Calculated properties

Formula, Space group, System, Functional, Result, experiment
diamond-cubic Ge, -, "point defect P_Ge, 1 in 54", GGA-PBE, lattice constant a 5.772 Å; mean distance from the doped site to its 4 nearest neighbours 2.474 Å; change in volume per atom 0.196 %, -
3C-SiC, "F-43m, cubic", -, GGA-PBEsol, lattice constant a 4.364 Å; density 3.203 g/cm³; mean distance to the nearest neighbour 1.890 Å; shortest distance between two atoms other than H 1.890 Å, "a = 4.36 Å (3C, 300 K), density 3.2 g/cm³ (β, powder)"
GaInPSb, "R3m, rhombohedral", -, GGA-PBEsol, lattice constant a 4.239 Å; lattice constant c 20.74 Å; density 5.206 g/cm³; mean distance to the nearest neighbour 2.476 Å; shortest distance between two atoms 2.354 Å, -
SnPbGe2Se2S2, "Pm, monoclinic", -, rVV10, lattice constant a 4.382 Å; lattice constant b 4.064 Å; lattice constant c 11.48 Å; density 5.630 g/cm³; mean distance to the nearest neighbour 2.567 Å; mean distance from Se to its nearest neighbour 2.664 Å, -
pyrargyrite Ag3SbS3, "R3c, rhombohedral", -, GGA-PBEsol, lattice constant a 10.64 Å; lattice constant c 9.115 Å, "a = 11.052, c = 8.718 Å (299 K, powder XRD)"
AlPO4, "P21, monoclinic", -, GGA-PBE, lattice constant a 5.081 Å; lattice constant b 8.501 Å; lattice constant c 5.160 Å; density 2.088 g/cm³; mean distance to the nearest neighbour 1.579 Å; β of the conventional cell 119.5 °, "AlPO4 (berlinite, P3121): density 2.618 g/cm³ (calculated from X-ray cell)"
PdNiGe2, "Pmn21, orthorhombic", -, r²SCAN, lattice constant a 3.523 Å; lattice constant b 5.553 Å; lattice constant c 6.056 Å; density 8.700 g/cm³; mean distance to the nearest neighbour 2.413 Å; shortest distance between two atoms 2.402 Å, -
W4Ge3Si5, Amm2, "Sn substituting for Ge (site 2 of 3), 1 in 6", r²SCAN, lattice constant a 3.270 Å; lattice constant b 6.550 Å; lattice constant c 16.04 Å; mean distance from the doped site to its 10 nearest neighbours 2.750 Å; change in volume per atom 2.056 %, -
ordered CdS0.125Se0.875, "Pm, monoclinic", -, DFT-LDA, lattice constant a 10.07 Å; lattice constant b 4.231 Å; lattice constant c 10.08 Å; β of the conventional cell 93.33 °, -
Mg2CdZnO4, "Pm, monoclinic", under -1% of biaxial strain in the (001) plane (on the ordered crystal's own axes), GGA-PBEsol, lattice constant a 5.273 Å; lattice constant b 3.291 Å; lattice constant c 5.882 Å, -
IrCo2Ga3, P4/mmm, -, GGA-PBEsol, lattice constant a 2.924 Å; lattice constant c 8.601 Å; density 11.72 g/cm³; mean distance to the nearest neighbour 2.493 Å; shortest distance between two atoms 2.469 Å, -
tetragonal SrHfO3, "I4/mcm, tetragonal", -, GGA-PBE, lattice constant a 5.788 Å; lattice constant c 8.348 Å, -
RbCdScN2, "Pmm2, orthorhombic", "point defect Cs_Rb, 1 in 6", r²SCAN, lattice constant a 4.016 Å; lattice constant b 4.016 Å; lattice constant c 6.698 Å; mean distance from the doped site to its 6 nearest neighbours 3.230 Å; change in volume per atom 1.016 %, -
NbSnS2, "P63/mmc, hexagonal", -, r²SCAN, lattice constant a 3.342 Å; lattice constant c 17.47 Å, "a = 3.324, c = 17.37 Å (hexagonal, Sn-intercalated NbS2)"
Ga4AlPAs4, "Cm, monoclinic", -, GGA-PBEsol, lattice constant a 13.17 Å; lattice constant b 3.973 Å; lattice constant c 9.730 Å; density 4.770 g/cm³; mean distance to the nearest neighbour 2.414 Å; β of the conventional cell 119.5 °, -
B1 ScN, -, -, GGA-PBEsol, lattice constant a 4.473 Å; density 4.378 g/cm³; mean distance to the nearest neighbour 2.236 Å; mean distance from Sc to its 6 nearest neighbours 2.236 Å, "a = 4.5 Å (rock salt), density 4.21 g/cm³ (B1)"
Ag11CuSn4, "Pmm2, orthorhombic", "point defect Ge_Sn (site 1 of 4), 25% Ge", GGA-PBE, lattice constant a 4.784 Å; lattice constant b 6.023 Å; lattice constant c 10.37 Å; mean distance from the doped site to its 12 nearest neighbours 2.957 Å; change in volume per atom -1.971 %, -
TaMoSe4, P-3m1, "I substituting for Se (site 2 of 4), 1 in 24", r²SCAN+D3(BJ), lattice constant a 3.385 Å; lattice constant c 26.04 Å; mean distance from the doped site to its 3 nearest neighbours 2.812 Å; change in volume per atom 1.048 %, -
TaNbVN3, "P3m1, trigonal", "point defect O_N (next to 3 Nb and 3 V), 8.33% O", GGA-PBE, lattice constant a 2.903 Å; lattice constant c 8.444 Å; mean distance from the doped site to its 6 nearest neighbours 2.196 Å; change in volume per atom 0.267 %, -
willemite-II Si3N4, -, -, GGA-PBE, lattice constant a 6.489 Å, -
Y2Ge2Te5, P-3m1, "Al substituting for Ge, 1 in 8", rVV10, lattice constant a 4.354 Å; lattice constant c 17.57 Å; mean distance from the doped site to its 6 nearest neighbours 3.011 Å; change in volume per atom -0.413 %, -
beta-AlF3, -, "point defect Cd_Al (site 1 of 2), 1 in 6", GGA-PBE, lattice constant a 7.184 Å; lattice constant b 12.42 Å; lattice constant c 7.386 Å; mean distance from the doped site to its 6 nearest neighbours 2.159 Å; change in volume per atom 5.136 %, -
Ta3Ge5Si, C2, -, r²SCAN, lattice constant a 4.941 Å; lattice constant b 8.558 Å; lattice constant c 6.715 Å, -
VMoO2, "P-3m1, trigonal", "point defect Mn_Mo, 11.1% Mn", GGA-PBE, lattice constant a 2.730 Å; lattice constant c 5.962 Å; mean distance from the doped site to its 6 nearest neighbours 2.258 Å, -